DFT results

When a sulfur substitutional on bromine (S$_\text{Br}$) in gamma-copper monobromide (substitution level 1/16) is calculated with r2SCAN meta-GGA, the cell length a is 5.631 Å, the average distance from the impurity site to the 4 nearest atoms is 2.162 Å and the lattice volume change on a per-atom basis is -1.352 %.
When a silicon substitutional on phosphorus (Si$_\text{P}$) in CdP$_{2}$ (cadmium diphosphide) [#98] (substitution level 1/16) is calculated with r2SCAN meta-GGA, the cell length a is 7.774 Å, the c-axis lattice parameter is 4.488 Å, the average distance from the impurity site to the 2 nearest atoms is 2.264 Å and the lattice volume change on a per-atom basis is 0.632 %.
When Ge substituting for N (next to 2 In and 4 Sc) in Sc3InN4 [Cmmm] (1 in 16) is calculated with DFT-LDA, the cell length a is 6.390 Å, the b is 9.177 Å, the c-axis lattice parameter is 3.214 Å, the average distance from the impurity site to the 6 nearest atoms is 2.457 Å and the lattice volume change on a per-atom basis is 5.091 %.
We ran DFT (PBEsol) on Au$_{2}$CuSn$_{3}$ [#193] and found that its cell length a is 7.356 Å and its c-axis lattice parameter is 5.389 Å.
When an oxygen substitutional on nitrogen (O$_\text{N}$) in Ti$_{2}$CN [#12] (12.5% O substitution) is calculated with DFT (PBEsol), the cell length a is 9.971 Å, the b is 3.006 Å, the c-axis lattice parameter is 5.206 Å, the average distance from the impurity site to the 6 nearest atoms is 2.185 Å and the lattice volume change on a per-atom basis is 0.233 %.
We ran PBE+D3(BJ) on alpha-beryllium dibromide and found that its cell length a is 5.503 Å, its b is 10.42 Å and its c-axis lattice parameter is 5.501 Å. When BeBr2 (Ibam) is measured, a = 5.569, b = 10.405, c = 5.543 Å (diffraction, on the paper's own axes).
We ran r2SCAN meta-GGA on RuPdGeSi [#4] and found that its cell length a is 4.793 Å, its b is 4.765 Å, its c-axis lattice parameter is 4.894 Å, its mass per unit volume is 9.160 g/cm3, its mean nearest-neighbour distance is 2.464 Å and its conventional unit cell angle β is 91.19 degrees.
When Pb$_{2}$SeTe [#166] is calculated with DFT (PBEsol), the cell length a is 4.436 Å and the c-axis lattice parameter is 21.84 Å.
We ran DFT-LDA on Nb$_{3}$Sb [#131] (-2.4% biaxial strain in the (001) plane) and found that its cell length a is 5.078 Å and its c-axis lattice parameter is 5.291 Å.
We ran DFT (PBE) on TiVO$_{3}$ [#148] (remark: not the ground state) and found that its cell length a is 5.038 Å and its c-axis lattice parameter is 14.06 Å.
When ZrNbO$_{4}$ [#115] is calculated with DFT-LDA, the cell length a is 3.517 Å and the c-axis lattice parameter is 4.992 Å.
We ran DFT (PBEsol) on TaNbP$_{2}$ [#44] and found that its cell length a is 3.310 Å, its b is 3.320 Å and its c-axis lattice parameter is 11.27 Å.